First-principles data

[PET-OMAD-S (machine-learned potential)] In3AlN2Sb2 (#25): atomic volume = 21.8 A^3/atom
[GGA-PBEsol] KAsSeTe (#160): atomic volume = 28.2 A^3/atom
[GGA-PBEsol] Nb2Mo2CN3 (#156), P = 6 GPa: atomic volume = 10.2 A^3/atom
[HSE] Pb2SrCaTe4 (#10): atomic volume = 35.1 A^3/atom
[GGA-PBEsol] Pd6Se (#166), uniaxially strained by +2% along [1-100]: atomic volume = 14.9 A^3/atom
[GGA-PBEsol] rock-salt SrO (Fm-3m): atomic volume = 16.9 A^3/atom [experimental value: volume 14.99 Å³/atom (diffraction)]
[HSE06+D3] C7H6ClNO2 (#2), P = 1.5 GPa: atomic volume = 9.6 A^3/atom [experimental value: C7H6ClNO2 (P-1) at ambient pressure: volume 10.99 Å³/atom (293 K, diffraction)]
[HISS] HfTi2Ga4 (#71), P = 4 GPa: atomic volume = 15.8 A^3/atom
[GGA-PBEsol] Nb5Bi (#65): atomic volume = 18.4 A^3/atom
[r²SCAN] AgCuHgSnTe4 (#82): atomic volume = 32.0 A^3/atom
[PET-MAD-S 1.6 (machine-learned potential)] Pd4Cu3Ga (#139): atomic volume = 13.4 A^3/atom
[GGA-PBEsol] MnAl6 (#63), uniaxially strained by -2.4% along [010]: atomic volume = 14.8 A^3/atom
[r²SCAN] InAl7As7Sb (#8): atomic volume = 24.2 A^3/atom
[GGA-PBEsol] HfZrSiSe6 (#156): atomic volume = 20.8 A^3/atom
[r²SCAN] Sc5Co4Pd (P4/mmm): atomic volume = 15.5 A^3/atom
[GGA-PBEsol] Y3Au2Pd3 (#189): atomic volume = 20.4 A^3/atom
[PET-OMat-S+D3(BJ) (machine-learned potential)] C5H8F4N2O (#15): atomic volume = 9.2 A^3/atom [experimental value: volume 9.04 Å³/atom (93 K, diffraction)]
[GGA-PBEsol] SmAg2Ge2 (I4/mmm): atomic volume = 19.8 A^3/atom
[PET-OMat-S (machine-learned potential)] Ca3Cu7MgZn (#160): atomic volume = 17.3 A^3/atom
[SevenNet-0 (machine-learned potential)] mu-Mo6Co7, uniaxially strained by +1.6% along [0001]: atomic volume = 12.8 A^3/atom [experimental value: unstrained Mo6Co7 (R-3m): volume 12.90 Å³/atom (diffraction)]
[r²SCAN] LuAgOSe (#129): atomic volume = 17.8 A^3/atom
[DFT-LDA] MgV2S4 (Fd-3m), spins parallel: atomic volume = 18.1 A^3/atom
[r²SCAN+D3(BJ)] SeO3 (P-421c), at 2 GPa: atomic volume = 13.4 A^3/atom [experimental value: SeO3 (P-421c) at ambient pressure: volume 15.32 Å³/atom (diffraction)]
[PET-MAD-S 1.6 (machine-learned potential)] Ag2CuIn2 (C2/m), +1.5% biaxial strain in the (010) plane: atomic volume = 18.8 A^3/atom